{"compound": "NiP2O6", "space_group": "C2/m", "method": "HSE", "highest spin magnetic moment among all atomic sites [Bohr magnetons]": 1.774}
{"compound": "Cl3RbV", "space_group": "P63/mmc", "system": "at the lattice parameters of CsVCl3", "method": "HSE", "highest spin magnetic moment among all atomic sites [Bohr magnetons]": 2.647, "expt.": "unstrained Cl3RbV (P63/mmc): ordered moment 2.31 μB (for V, neutron diffraction)"}
{"compound": "AgMn2InTe4", "space_group": "I-42m", "system": "-1.5% biaxial strain in the (001) plane", "method": "PBEsol+U", "highest spin magnetic moment among all atomic sites [Bohr magnetons]": 4.542}
{"compound": "CaF6Mn", "space_group": "R-3", "method": "r2SCAN+rVV10", "remark": "doubtful: it relaxed to a cell whose proportions differ from the given one's by over 8%", "highest spin magnetic moment among all atomic sites [Bohr magnetons]": 2.567}
{"compound": "Ni2SiO4", "space_group": "Fd-3m", "system": "+3% biaxial strain in the (111) plane, other dimensions held", "method": "HSE", "highest spin magnetic moment among all atomic sites [Bohr magnetons]": 1.755, "elastic strain energy [meV atom⁻¹]": 25.27, "⟨σ∥⟩ (tension positive) [GPa]": 13.58, "expt.": "Ni2SiO4 (Pnma): ordered moment 2.08 μB (for Ni, the larger of two sites' moments, at 2 K, by neutron diffraction, on a powder)"}
{"compound": "MoO6TiV2", "space_group": "R3", "system": "under biaxial strain of -2.4% in the (11-20) plane", "method": "r²SCAN", "remark": "doubtful: the cells may be in different spin or electronic states, so their differences needn't come from the stated change", "highest spin magnetic moment among all atomic sites [Bohr magnetons]": 1.827, "elastic strain energy [meV atom⁻¹]": 9.763}
{"compound": "manganese hexafluorotitanate", "space_group": "R-3", "method": "B3PW91", "highest spin magnetic moment among all atomic sites [Bohr magnetons]": 4.646}
{"compound": "Cs2KCuF6", "space_group": "Fm-3m", "system": "-1.6% biaxial strain in the (111) plane", "method": "HSE12", "highest spin magnetic moment among all atomic sites [Bohr magnetons]": 1.352, "elastic strain energy [meV atom⁻¹]": 1.795, "⟨σ∥⟩ (tension positive) [GPa]": -1.004}
{"compound": "Ba2O9V3", "space_group": "P21", "system": "under biaxial strain of -1% in the (001) plane", "method": "r²SCAN", "highest spin magnetic moment among all atomic sites [Bohr magnetons]": 0.768, "elastic strain energy [meV atom⁻¹]": 1.126, "⟨σ∥⟩ (tension positive) [GPa]": -1.237}
{"compound": "manganese telluride", "space_group": "Cmc21", "system": "under biaxial strain of -2.4% in the (100) plane", "method": "AM05+U", "highest spin magnetic moment among all atomic sites [Bohr magnetons]": 4.437, "expt.": "unstrained MnTe (NiAs type, P63/mmc): ordered moment 5 μB (for Mn)"}
{"compound": "FePd", "space_group": "Fddd", "method": "HSE", "highest spin magnetic moment among all atomic sites [Bohr magnetons]": 3.527, "expt.": "FePd (CuAuI type, P4/mmm): ordered moment 2.85 μB (for Fe)"}
{"compound": "AcCuO6Te", "space_group": "P312", "system": "under +3.6% shear between [11-20] and [0001]", "method": "mBEEF", "highest spin magnetic moment among all atomic sites [Bohr magnetons]": 0.991}
{"compound": "MoO6TaV", "space_group": "P42nm", "method": "HSE", "remark": "not the ground state", "highest spin magnetic moment among all atomic sites [Bohr magnetons]": 1.659}
{"compound": "Cu2Br3Cl", "space_group": "Pm", "system": "on the lattice of Ag2Br3Cl", "method": "r2SCAN+D3(BJ)", "highest spin magnetic moment among all atomic sites [Bohr magnetons]": 0.510}
{"compound": "Ba2InO6Ru", "space_group": "Fm-3m", "system": "under biaxial strain of +1% in the (111) plane", "method": "AM05", "remark": "not the ground state", "highest spin magnetic moment among all atomic sites [Bohr magnetons]": 1.819}
{"compound": "LiSrCuF6", "space_group": "P312", "system": "+2.25% uniaxial strain along [1-100]", "method": "HSE", "highest spin magnetic moment among all atomic sites [Bohr magnetons]": 1.313, "elastic strain energy [meV atom⁻¹]": 1.210, "axial stress under uniaxial loading (tensile positive) [GPa]": 1.295}
{"compound": "SrCuCl4", "space_group": "I4/mcm", "method": "TASK", "remark": "not the ground state", "highest spin magnetic moment among all atomic sites [Bohr magnetons]": 0.570}
{"compound": "NiO6ScSiY", "space_group": "R3", "method": "TASK", "highest spin magnetic moment among all atomic sites [Bohr magnetons]": 1.719}
{"compound": "Sr2RuBO6", "space_group": "Fm-3m", "method": "r²SCAN", "remark": "not the ground state", "highest spin magnetic moment among all atomic sites [Bohr magnetons]": 1.630}
{"compound": "C2N2NiSSe", "space_group": "Cm", "system": "-1.5% uniaxial strain parallel to [010]", "method": "TASK", "highest spin magnetic moment among all atomic sites [Bohr magnetons]": 1.461}
{"compound": "CsErS2", "space_group": "R-3m", "system": "biaxially strained by +2.4% in the (0001) plane, cell otherwise fixed", "method": "PBEsol+SOC", "highest spin magnetic moment among all atomic sites [Bohr magnetons]": 2.591, "magnitude of the largest atomic orbital magnetic moment [Bohr magnetons]": 3.983}
{"compound": "Ba2Mn2O8Sr", "space_group": "R-3m", "system": "under biaxial strain of -0.75% in the (0001) plane", "method": "r²SCAN", "highest spin magnetic moment among all atomic sites [Bohr magnetons]": 1.537, "elastic strain energy [meV atom⁻¹]": 0.728, "⟨σ∥⟩ (tension positive) [GPa]": -1.039}
{"compound": "FeVO4", "space_group": "F222", "system": "on the lattice of FeNbO4", "method": "r2SCAN+rVV10", "highest spin magnetic moment among all atomic sites [Bohr magnetons]": 3.957, "expt.": "unstrained FeVO4 (P-1): ordered moment 4.51 μB (for Fe, the largest of three sites, along the ellipse's major axis, at 2 K, by neutron diffraction)"}
{"compound": "CuMoO4-III", "space_group": "P-1", "system": "-1.5% biaxial strain in the (010) plane", "method": "HSE", "remark": "not the ground state", "highest spin magnetic moment among all atomic sites [Bohr magnetons]": 0.769, "elastic strain energy [meV atom⁻¹]": 3.028, "⟨σ∥⟩ (tension positive) [GPa]": -2.885}